First-principles data

PET-MAD-S 1.6 (machine-learned potential) run on TiPtGe in P-62m finished: C44 = 58.70 GPa, Poisson's ratio (Hill) = 0.356, vL (polycrystal) = 4.638 km/s, polycrystalline shear wave velocity = 2.192 km/s, elastic Debye temperature θD = 292.7 K
HSEsol run on orthorhombic Ti2GaGe3 in Amm2, #38, biaxial ε∥ = +0.8%, (001) plane finished: volume = 15.5 Å3/atom
rMS-RPBEl run on cubic TiRhCuGa in F-43m, #216, +2.4% biaxial strain in (111), no Poisson relaxation finished: electronic DOS in a window of about ±0.2 eV centered on the Fermi energy = 0.765 states/eV per atom, average vF = 3.063 10⁵ m/s, total energy per atom referenced to zero strain = 17.33 meV/atom, avg. in-plane stress (+ = tension) = 8.242 GPa
r2SCAN run on trigonal HfTiGe2C4 in P3m1, #156 (remark: doubtful) finished: electron effective mass m* = 0.76 m_e
r2SCAN run on trigonal Sn4Ge7Si in P3m1, #156, biaxial ε∥ = -2%, (0001) plane (remark: without LO-TO splitting) finished: highest-frequency Γ mode without LO–TO splitting = 369 cm⁻¹
PBEsol run on ZrNb4 in C2/m finished: electronic DOS in a window of about ±0.2 eV centered on the Fermi energy = 1.591 states/eV per atom
HSE06 run on B2 PdCu in Pm-3m finished: electronic DOS in a window of about ±0.4 eV centered on the Fermi energy = 0.324 states/eV per atom
PET-OMAD-S (machine-learned potential) run on CsCl-type RuTi finished: GH = 103.1 GPa, Young's modulus (Voigt–Reuss–Hill average) = 265.0 GPa, C11 = 396.4 GPa, C12 = 110.9 GPa, C44 = 82.69 GPa, maximum zone-centre phonon frequency ω_max of the modelled cell = 282.3 cm⁻¹
r2SCAN+SOC run on tetragonal HfCuCd in P4/nmm, #129 finished: electronic DOS in a window of about ±0.2 eV centered on the Fermi energy = 0.722 states/eV per atom
r2SCAN run on hcp Cd finished: volume = 21.9 Å3/atom; vs experiment: volume 21.59 Å³/atom (diffraction)
optB88-vdW run on trigonal Cd4Hg4S7Se in P3m1, #156 (remark: doubtful: the gap is so narrow that the bands may be crossed or inverted) finished: calculated band-gap energy = 0.11 eV
r2SCAN-L run on K2BaW2O8 in R-3m (remark: doubtful) finished: electron effective mass m* = 2.54 m_e
PBEsol run on orthorhombic Sc2InGaN4 in Amm2, #38, uniaxially strained by -2.4% along [100] finished: total energy per atom referenced to zero strain = 4.391 meV/atom, σ (uniaxial, tension positive) = -4.177 GPa
r2SCAN run on cubic RbVCl6 in F-43m, #216 finished: ΔEf = -1.47 eV/atom
PBEsol run on hexagonal Mg4IrAgSn2 in P-6m2, #187 finished: K0 = 79 GPa
HSE06 run on monoclinic Cu3AsTe2Se2 in C2, #5, uniaxially strained by +1% along [001] finished: volume = 24.1 Å3/atom
LDA run on hexagonal MgZnSn in P63mc, #186 finished: electronic DOS in a window of about ±0.2 eV centered on the Fermi energy = 0.258 states/eV per atom
SevenNet-l3i5 (machine-learned potential) run on ZnYAl4 in Immm finished: GH = 29.22 GPa, Young's modulus (Voigt–Reuss–Hill average) = 77.49 GPa, Poisson's ratio (Hill) = 0.326, vL (polycrystal) = 5.462 km/s, polycrystalline shear wave velocity = 2.774 km/s, elastic Debye temperature θD = 346.2 K
r2SCAN run on tetragonal TaMo8 in I4/mmm, #139, P = 1.5 GPa finished: volume = 15.8 Å3/atom
r2SCAN run on tetragonal SrIr2In2 in I4/mmm, #139 finished: electronic DOS in a window of about ±0.2 eV centered on the Fermi energy = 0.430 states/eV per atom, GH = 33.44 GPa, Young's modulus (Voigt–Reuss–Hill average) = 90.91 GPa, C11 = 151.8 GPa, C12 = 63.12 GPa, C13 = 95.05 GPa
vdW-DF3-opt2 run on tetragonal HfZrTa2V4Ge4 in I4mm, #107 finished: electronic DOS in a window of about ±0.4 eV centered on the Fermi energy = 0.492 states/eV per atom
PBEsol run on monoclinic TaSi4GeC4 in Cm, #8 finished: electronic DOS in a window of about ±0.2 eV centered on the Fermi energy = 0.263 states/eV per atom, GH = 84.36 GPa, Young's modulus (Voigt–Reuss–Hill average) = 218.3 GPa, Poisson's ratio (Hill) = 0.294, vL (polycrystal) = 7.264 km/s, polycrystalline shear wave velocity = 3.924 km/s
PBE0 run on rhombohedral Ca3SeO6 in R-3, #148 finished: K0 = 124 GPa
PBEsol on HSE06 bands+SOC run on Ba2AuP in Fm-3m finished: one-third of the trace of the electron mobility tensor at 300 K = 383.8 cm²/Vs, one-third of the trace of the hole mobility tensor at 300 K = 96.51 cm²/Vs
HSE06 run on monoclinic Cu4SnSiS6 in Cm, #8, -3.6% biaxial strain in (001), no Poisson relaxation finished: mean NN distance = 2.199 angstrom, min. Sn–1NN distance = 2.328 angstrom, distance from Sn to its farthest first-shell neighbor = 2.480 angstrom
PET-OMAD-S (machine-learned potential) run on hexagonal RbKNaSb in P63mc, #186 finished: K0 = 14 GPa
rMS-RPBEl run on tetragonal Zr3MoRu2 in P4/mmm, #123 finished: ΔEf = -0.43 eV/atom
r2SCAN run on SrCaSb4 in P-1 finished: frequency of the lowest Γ-point optical mode (negative values denote imaginary frequencies) = 44.82 cm⁻¹
HSE06 run on rhombohedral NaYSSe in R3m, #160 (remark: without LO-TO splitting) finished: highest-frequency Γ mode without LO–TO splitting = 264 cm⁻¹
HSE03 run on TiNb2C2 in R-3m finished: electronic DOS in a window of about ±0.2 eV centered on the Fermi energy = 0.219 states/eV per atom
r2SCAN run on orthorhombic ScSn2TaO6 in Amm2, #38 finished: volume = 13.8 Å3/atom
PET-OMat-S (machine-learned potential) run on monoclinic Ba4AsI5 in C2/m, #12 finished: frequency of the lowest Γ-point optical mode (negative values denote imaginary frequencies) = 17.89 cm⁻¹